Simulation summary

| Formula | Symmetry | System | expt. | Functional | Remark | Result |
|---|---|---|---|---|---|---|
| CdErHgY | F-43m | - | - | DFT (PBEsol) | - | volume 25 Å³/atom |
| fcc Ti | - | - | Ti (P63/mmc): Poisson's ratio = 0.31 (polycrystal, 298 K, typical value, isotropic); Ti (hcp, P63/mmc): Young's modulus = 116 GPa (293 K); Ti (α hcp, P63/mmc): shear modulus = 43 GPa | DFT (r2SCAN) | - | density of states within about 0.2 eV of the Fermi level 1.576 states/eV per atom; mean Fermi velocity 3.472 10⁵ m/s; shear modulus (Hill average) 39.69 GPa; Young's modulus (Hill average) 106.7 GPa; energy relative to the hcp structure 71.09 meV/atom; Poisson's ratio (Hill average) 0.344 |
| HfMoSe2Te2 | - | nanosheet | - | DFT (PBE) | - | density of states within about 0.2 eV of the Fermi level 0.584 states/eV per atom; spin polarisation near the Fermi level -14.93 %; largest spin moment on one atom 0.266 μB |
| CdMgTe2 | P3m1 | +0.75% equibiaxial strain in (0001) | - | DFT (PBEsol) | doubtful | mean electronic relative permittivity 6.950 |
| HfO6PbSnZr | F-43m | - | - | vdW-DF2 | - | computed smallest direct gap 2.242 eV |
| Hg2SeTe | Pmc21 | - | - | DFT (PBEsol) | - | formation energy -0.2 eV/atom |
| c-BN | - | - | volume = 5.91 Å³/atom (diffraction) | LAK | - | volume 6 Å³/atom |
| Co2Si | Fm-3m | alternating spin-up and spin-down (111) planes | - | DFT (r2SCAN) | doubtful | density of states within about 0.4 eV of the Fermi level 1.100 states/eV per atom |
| Au5Sb | R32 | - | - | DFT (PBE) | - | lattice constant a 5.337 Å; density 15.94 g/cm³; mean distance to the nearest neighbour 2.911 Å |
| B3GaN2P2 | Imm2 | +1.6% equibiaxial strain in (010) | - | GFN1-xTB (tight binding) | - | volume 14 Å³/atom |
| Ti2CN | Pmmm | Pmmm order | - | AM05 | doubtful: it includes the strain energy of another functional's geometry | formation energy -1.4 eV/atom |
| HfZrTi2N4 | Pmmm | -2.4% biaxial strain in the (100) plane | - | DFT (PBEsol) | - | lattice constant a 3.154 Å; lattice constant b 4.278 Å; lattice constant c 6.067 Å; density 8.548 g/cm³; mean distance to the nearest neighbour 2.139 Å; shortest distance from Hf to its first shell of neighbours 2.139 Å |
| B2CoNi | P4/mmm | - | - | DFT (PBE) | - | computed band gap 0.0 eV |
| CdO4Zn3 | P3m1 | - | - | PET-OMat-S (machine-learned potential) | without LO-TO splitting | highest zone-center phonon frequency 542 cm-1 |
| N2ScTi | P4/mmm | ordered, space group P4/mmm, 22% unlike pairs | - | DFT (PBE) | - | volume 10 Å³/atom |
| AlAs4B3 | C2/m | - | - | DFT-LDA | doubtful: it includes the strain energy of another functional's geometry | formation energy 0.3 eV/atom |